{"formula": "CdMgO8Ti4", "sg": "F-43m, no. 216", "xc": "PBEsol", "mass density [g/cc]": 4.809, "mean NN distance [angstrom]": 2.019, "a [angstrom]": 8.573, "mean Cd-site bond distance (CN = 4) [angstrom]": 2.119}
{"formula": "orthorhombic tridymite (O2Si)", "sg": "C2221, no. 20", "xc": "HSE06@PBE", "calculated E_g [eV]": 7.3, "experimental value": "O2Si (phase not stated): band gap 8.6 eV (bulk)"}
{"formula": "CdTiO2S", "sg": "P4/mmm", "xc": "PBEsol", "ΔH_f [eV per atom]": -1.7}
{"formula": "Al2N2Sc3Ta3", "sg": "Amm2, no. 38", "case": "+2% uniaxial strain along [100]", "xc": "PBEsol", "longest N–X distance (X = first-shell neighbor) [angstrom]": 2.266, "average strain perpendicular to the loading direction [%]": -0.566}
{"formula": "MgO6Sn2Zn", "sg": "Pm, no. 6", "case": "+1.5% uniaxial strain along [010], other dimensions held", "xc": "rigid-ion Morse (force field)", "energy difference ΔE with respect to the unstrained lattice [meV/atom]": 1.836, "uniaxial stress σ (positive in tension) [GPa]": 3.266}
{"formula": "WMo3Se8", "sg": "Pmm2", "case": "-3.6% biaxial strain in the (010) plane", "xc": "rev-vdW-DF2", "a [angstrom]": 3.183, "unit-cell parameter b [angstrom]": 13.31, "c-axis length [angstrom]": 5.515, "mass density [g/cc]": 7.839, "mean NN distance [angstrom]": 2.517, "shortest bond length from Mo to its first coordination sphere [angstrom]": 2.516}
{"formula": "2H-Ge", "case": "-0.8% biaxial strain in the (10-10) plane", "xc": "LDA", "volume per atom [Å3/atom]": 22, "experimental value": "unstrained Ge (Fd-3m): volume 22.63 Å³/atom (298 K, diffraction)"}
{"formula": "Ge5Pb3", "sg": "Pm, no. 6", "xc": "PET-OMat-S (machine-learned potential)", "lowest zone-center optical phonon frequency (negative if imaginary) [cm-1]": 19.25}
{"formula": "As3B2In3P2", "sg": "R3m, no. 160", "xc": "LDA", "volume per atom [Å3/atom]": 21}
{"formula": "Ba4O9Ta2", "sg": "P63/m, no. 176", "case": "+2.4% biaxial strain in the (0001) plane", "xc": "PBEsol", "lowest zone-center optical phonon frequency (negative if imaginary) [cm-1]": 31.99}
{"formula": "CaSi2Zr", "sg": "Amm2, no. 38", "xc": "MACE-MPA-0 (machine-learned potential)", "Hill shear modulus [GPa]": 57.52, "Hill-averaged Young's modulus [GPa]": 139.5, "ν_VRH": 0.213, "aggregate compressional wave velocity V_P [km/s]": 6.350, "S-wave velocity of the polycrystalline material [km/s]": 3.835, "Θ_D (elastic) [K]": 465.8}
{"formula": "Co2LiO4", "sg": "Imma, no. 74", "xc": "r2SCAN", "maximum spin magnetic moment on a single atom [Bohr magnetons]": 2.759}